{"formula": "Nb5Ru", "sg": "No. 123", "xc": "MACE-MPA-0 (machine-learned potential)", "Voigt–Reuss–Hill shear modulus [GPa]": 44.32, "aggregate Young's modulus Y (VRH) [GPa]": 124.4, "second-order elastic constant C11 [GPa]": 320.5, "second-order elastic constant C12 [GPa]": 172.8, "second-order elastic constant C13 [GPa]": 145.9, "second-order elastic constant C33 [GPa]": 356.1}
{"formula": "Mn2N", "sg": "No. 58", "xc": "MS0", "density of states within about 0.2 eV of the Fermi energy [states/eV per atom]": 0.486, "spin polarization around the Fermi energy [%]": -10.20, "largest atomic spin magnetic moment [μ_B]": 2.444, "measured": "Mn2N (orthorhombic, Pbcn): ordered moment 1.6 μB (for Mn, 120 K)"}
{"formula": "MnGa4", "sg": "No. 229", "xc": "DFT (r2SCAN)", "density of states within about 0.4 eV of the Fermi energy [states/eV per atom]": 0.245, "largest atomic spin magnetic moment [μ_B]": 2.004, "measured": "ordered moment 0.8 μB (cubic PtHg4 type, for Mn, 1.5 K, neutron powder diffraction)"}
{"formula": "Cs3AuGe4", "sg": "No. 59", "case": "uniaxial strain ∥ [010]: -1.5%, transverse dimensions constant", "xc": "DFT (r2SCAN)", "remark": "doubtful", "hole conductivity effective mass (directional harmonic mean) [m₀]": 0.460}